Calculated properties

monoclinic RuCuAl6 [P2/m, monoclinic], neutral vacant copper site (Va_Cu), 32 atoms/cell by r2SCAN -> mean density of states in a window of roughly ±0.4 eV centred on E_F 0.405 states/eV per atom
fct CoPt, substitutional nickel on the platinum site (Ni_Pt), 1 out of 16 by PBEsol -> mean density of states in a window of roughly ±0.4 eV centred on E_F 1.173 states/eV per atom, spin polarisation near the Fermi level -54.83 %, M_tot per cell 36.17 μB, maximum local spin moment 1.875 μB
antifluorite Li2S(110) slab, 16.0 Å thick layer by vdW-DF -> electron affinity 1.71 eV
K2Au4AsPSe8 [P222] by HSE06 (remark: doubtful: it includes the strain energy of another functional's geometry) -> ΔE_mix vs. I222 KAu2PSe4 and I222 KAu2AsSe4 0.134 meV per atom
trigonal Zr6PdSn2 [P31m, trigonal] by HISS -> mean density of states in a window of roughly ±0.4 eV centred on E_F 0.619 states/eV per atom
orthorhombic LaPd2SbP [Cmme, orthorhombic], substitutional lithium on the palladium site (Li_Pd) (5-fold site), 1 out of 12 by r2SCAN+SOC (remark: doubtful: it includes the strain energy of another functional's geometry) -> energy of substitution 0.61 eV
Ga2Al3PAs4 [Imm2], (100) surface, 8.0 Å film by mBEEF -> electron affinity 4.17 eV
tetragonal RbCuCl3 [I4/mmm, tetragonal], neutral vacant rubidium site (Va_Rb), 40-atom supercell, referenced to the pure elements by r2SCAN -> formation enthalpy 5.01 eV
hexagonal LaH3O3 [P63/m] by HSE06 -> lattice parameter a 6.579 Å, length of lattice vector c 3.831 Å, mass per unit volume 4.392 g/cm3, mean nearest-neighbour distance 1.188 Å, smallest interatomic separation 0.959 Å [observed: a = 6.529, c = 3.859 Å (hexagonal, powder XRD), density = 4.445 g/cm³ (hexagonal)]
hexagonal NbW3CN3 [P-6m2, hexagonal] by HSE06 -> mean density of states in a window of roughly ±0.4 eV centred on E_F 0.283 states/eV per atom
orthorhombic Ag2SnSe3 [Fdd2, orthorhombic], neutral vacant selenium site (Va_Se) (site 1 of 3), 24-atom supercell, referenced to the pure elements by r2SCAN -> formation enthalpy 1.72 eV
trigonal HfPt2S2Se4 [P3m1, trigonal], neutral vacant selenium site (Va_Se) (site 3 of 4), 36 atoms/cell by LDA -> calculated E_gap (HOMO-LUMO) 0.000 eV
orthorhombic Nb3Ir5 [Amm2, orthorhombic] by PBEsol -> calculated bandgap 0.00 eV
SrCuGe [P63/mmc], (11-20) surface, 6.2 Å film by r2SCAN -> specific surface energy 1.00 J/m2
rhombohedral Ta2Nb5(0001) slab [R-3m, rhombohedral], 19.9 Å thick layer by PBEsol -> calculated bandgap 0.00 eV
orthorhombic TiMo3(010) slab [Cmmm, orthorhombic], 6.7 Å thick layer by HSEsol -> mean density of states in a window of roughly ±0.2 eV centred on E_F 1.003 states/eV per atom